We ran PBE+U on Eu2SiS4 (space group P21/m, monoclinic) and found that its net magnetic moment μ is 2.00 μB per atom.

We ran PET-OMat-S (machine-learned potential) on VMoC2 (space group R-3m, rhombohedral) (remark: without LO-TO splitting) and found that its highest-frequency Γ mode without LO–TO splitting is 673 cm^-1.

We ran MACE-MPA-0 (machine-learned potential) on Ni3Fe2 (space group R-3m, rhombohedral) and found that its polycrystalline shear modulus in the Voigt-Reuss-Hill approximation is 71.59 GPa, its aggregate Young's modulus Y (VRH) is 189.7 GPa, its Voigt-Reuss-Hill Poisson ratio ν_VRH is 0.325, its vL (polycrystal) is 5.748 km s⁻¹, its speed of sound (shear waves, polycrystal) is 2.930 km s⁻¹ and its Debye characteristic temperature from elastic data is 433.5 K.

When Pt6GeSi2 (space group P-6, hexagonal) is calculated with GGA-PBE, the enthalpy of formation is -0.53 eV atom⁻¹.

When Sr2PdO3 (space group Immm) is calculated with GGA-PBE, the enthalpy of formation is -2.07 eV atom⁻¹.

When a sheet of GeSnS4 is calculated with GGA-PBE, the valence band maximum below the vacuum level is 6.56 eV.

When AlLaGe (space group I41md, tetragonal) is calculated with r²SCAN, the lattice parameter along the a axis is 4.373 Å, the c is 14.75 Å, the theoretical density is 5.617 g/cm^3 and the average nearest-neighbor distance is 2.737 Å. Measurements on it find a = 4.334, c = 14.81 Å (LaPtSi-type tetragonal, single crystal, 250 K, single-crystal x-ray diffraction).

When marcasite-type RuP2 (at 4 GPa) is calculated with SevenNet-l3i5 (machine-learned potential), the volume per atom is 14.5 Å³/atom. Measurements on RuP2 (Pnnm) at ambient pressure find a volume of 14.42 Å³/atom (diffraction).

When anatase TiO2 (space group I41/amd) is calculated with PBE+U, the volume per atom is 11.8 Å³/atom. Experimentally, it has a volume of 11.35 Å³/atom (298 K, diffraction).

We ran AM05 on zincblende CdTe (+3.6% uniaxial strain along [001]) (remark: without LO-TO splitting) and found that its highest-frequency Γ mode without LO–TO splitting is 138 cm^-1. In experiments on unstrained CdTe (F-43m), the highest zone-centre phonon is 141 cm⁻¹ (Raman scattering).

We ran RPBE on Ni2GeSi (space group Pmn21, orthorhombic) (-2.4% uniaxial strain along [100]) and found that its density of states N(E) averaged over approximately EF ± 0.2 eV is 0.329 states/eV per atom.

When Zn3Mg2O5 (space group Imm2, orthorhombic) (+1% uniaxial strain along [100]) is calculated with GGA-PBEsol, the harmonic mean of the directional hole effective masses is 1.226 m_e, the strain-induced change in total energy is 0.391 meV per atom and the σ (uniaxial, tension positive) is 1.121 GPa.

We ran GGA-PBE on CdZnS2 (space group R3m) (-2% biaxial strain in the (0001) plane) and found that its lattice parameter along the a axis is 3.924 Å, its c is 20.10 Å, its theoretical density is 4.496 g/cm^3, its average nearest-neighbor distance is 2.393 Å, its shortest S–neighbor distance in the first coordination shell is 2.339 Å and its longest S bond length in the first coordination shell is 2.539 Å.

When PtTaGe (space group P4/nmm, tetragonal) is calculated with MACE-MPA-0 (machine-learned potential), the C11 is 97.01 GPa, the C12 is 116.9 GPa, the C13 is 121.2 GPa, the C33 is 332.8 GPa and the C44 is -113.7 GPa.

When CO2 (space group P43212, tetragonal) is calculated with GGA-PBEsol, the volume per atom is 7.6 Å³/atom. Experiment gives CO2 (Pa-3) a volume of 14.82 Å³/atom (150 K, diffraction).

When AuLi5Cl6 (space group C2/m, monoclinic) is calculated with GGA-PBE, the average electron effective mass is 0.96 m_e.

We ran rSCAN on Sn2Co2NbSc (space group R3m, rhombohedral) and found that its density of states N(E) averaged over approximately EF ± 0.2 eV is 1.035 states/eV per atom.

We ran GGA-PBEsol on Zr3HfO8 (space group P-4m2, tetragonal) (+2% uniaxial strain along [110]) and found that its lattice parameter along the a axis is 3.605 Å, its c is 10.30 Å, its theoretical density is 7.195 g/cm^3, its average nearest-neighbor distance is 2.078 Å, its shortest Zr–neighbor distance in the first coordination shell is 2.081 Å and its longest Zr bond length in the first coordination shell is 2.081 Å.

We ran DFT-LDA on MoWS3Te (space group P3m1, trigonal) (+0.75% shear strain between [1-100] and [0001]) and found that its calculated lowest direct band-gap energy E_dir is 1.243 eV.

When LuCl3 (space group P63/m, hexagonal) (on the lattice of LaCl3) is calculated with HSE03, the calculated band gap is 5.52 eV.

When HfNiO3 (space group R-3, rhombohedral) is calculated with SevenNet-l3i5 (machine-learned potential), the volume per atom is 11.5 Å³/atom.

When cubic perovskite PbCsI3 is calculated with r²SCAN, the volume per atom is 51.2 Å³/atom. When PbCsI3 (Pnma) is measured, the volume is 44.51 Å³/atom (295 K, diffraction).

When Heusler Co2MnGe is calculated with GGA-PBEsol, the B0 is 226 GPa.

We ran LAK on IrRh3 (space group P-6m2) and found that its DOS at the Fermi level is 1.237 states/eV per atom.

We ran GGA-PBE on SnTlF3 (space group Pm-3m, cubic) (at 1.5 GPa) and found that its calculated lowest direct band-gap energy E_dir is 1.679 eV.

When Mg4Zn3O7 (space group C2/m) (C2/m order with 43% unlike pairs) is calculated with MACE-MPA-0 (machine-learned potential), the volume per atom is 9.9 Å³/atom.

We ran GGA-PBEsol on PbNiCoMn (space group F-43m, cubic) and found that its density of states N(E) averaged over approximately EF ± 0.2 eV is 0.862 states/eV per atom, its mean Fermi speed is 3.127 10⁵ m/s, its spin polarisation of the electronic states near the Fermi level is -42.65 % and its largest local magnetic moment (spin contribution) is 3.478 μ_B.

We ran DFT-LDA on AlB3P4 (space group P-43m, cubic) (+4.5% uniaxial strain along [111], other dimensions held) and found that its calculated band gap is 0.59 eV.

We ran r²SCAN on NiBiBaO4 (space group Pnma, orthorhombic) and found that its largest local magnetic moment (spin contribution) is 1.860 μ_B.

We ran GGA-PBE on Fe3Co2Ni2 (space group Cm) (+4.5% biaxial strain in the (010) plane) and found that its DOS at the Fermi level is 1.177 states/eV per atom, its spin polarisation of the electronic states near the Fermi level is -72.21 % and its largest local magnetic moment (spin contribution) is 2.701 μ_B.

When RuZrPb2O6 (space group Pmm2, orthorhombic) is calculated with GGA-PBE, the net magnetic moment μ is 0.19 μB per atom.

We ran MACE-MPA-0 (machine-learned potential) on Pd3Ca2Ba2HgO8 (space group P4/mmm, tetragonal) and found that its enthalpy of formation is -1.70 eV atom⁻¹.